ordered Mg₀.₁₂₅Zn₀.₈₇₅O (space group Cm) | DFT-r2SCAN | atomic volume 11.8 Å³/atom
hexagonal FeInO3 (space group P63/mmc) | r²SCAN+U | atomic volume 11.8 Å³/atom; vs measured: volume 11.67 Å³/atom (296 K, diffraction)
Hf₈C₃N₄ (space group C2/m) | DFT-r2SCAN | atomic volume 12.7 Å³/atom
Bi2SiSe4 (space group R3m) | r²SCAN+rVV10 | atomic volume 26.5 Å³/atom
Al₅CoFe₄ (space group P4/mmm), without spin polarization | DFT-r2SCAN | atomic volume 11.4 Å³/atom
CuAs3 (space group Pmmn) | DFT-r2SCAN | atomic volume 21.6 Å³/atom
NaYSe₂O₆ (space group R3) | r²SCAN+rVV10 | atomic volume 14.8 Å³/atom; vs measured: NaYSe2O6 (Pna21): volume 14.68 Å³/atom (diffraction)
AuSrO₂ (space group C2/m) | DFT-r2SCAN | atomic volume 15.8 Å³/atom
KRbSbF₅ (space group Cmcm) | DFT-HSE06 | atomic volume 19.6 Å³/atom
SrAgGe2 (space group Pnma) | DFT-r2SCAN | atomic volume 23.1 Å³/atom
lithium calcium germanate (space group I4̄2m) | r²SCAN+rVV10 | atomic volume 10.7 Å³/atom; vs measured: volume 10.89 Å³/atom (diffraction)
BeZnO₂ (space group Pna2₁) | r²SCANh | atomic volume 8.9 Å³/atom
PdFeSr₂O₆ (space group P2₁/c) | r²SCAN+U | atomic volume 12.0 Å³/atom
ordered CdSn₀.₅Ge₀.₅P₂ (space group I4̄) | HSEsol | atomic volume 23.3 Å³/atom
calcium metaborate-I | r²SCAN0 | atomic volume 10.9 Å³/atom; vs measured: volume 10.98 Å³/atom (diffraction)
Hf4PdC3 (space group R-3m) | DFT-r2SCAN | atomic volume 14.1 Å³/atom